- bismuth oxyselenide (space group C2/c, #15): DFT-r2SCAN mean atomic volume 20 Å^3/atom [experiment: Bi2O2Se (I4/mmm): volume = 18.49 Å³/atom (diffraction)]
- HfTiFe₂Ir₂Ga₂ (space group P4̄m2, #115): DFT-HSE06 mean atomic volume 14 Å^3/atom
- ZnSiAsP (space group I2₁2₁2₁, #24): DFT (LDA) mean atomic volume 20 Å^3/atom
- Hf₆PtSe₂ (space group P6̄2m, #189): DFT-PBEsol mean atomic volume 19 Å^3/atom
- Ni₃PtS₄ (space group Fmmm, #69): DFT-r2SCAN mean atomic volume 16 Å^3/atom
- MgSi₂O₅ (space group Cmcm, #63): rigid-ion Morse (force field) (remark: doubtful: it relaxed to a cell whose proportions differ from the given one's by over 8%) mean atomic volume 10 Å^3/atom
- TaRh3Co3Al (space group Amm2): r2SCAN+rVV10 mean atomic volume 13 Å^3/atom
- CaLa4Te5 (space group I4/mmm): DFT-PBEsol mean atomic volume 32 Å^3/atom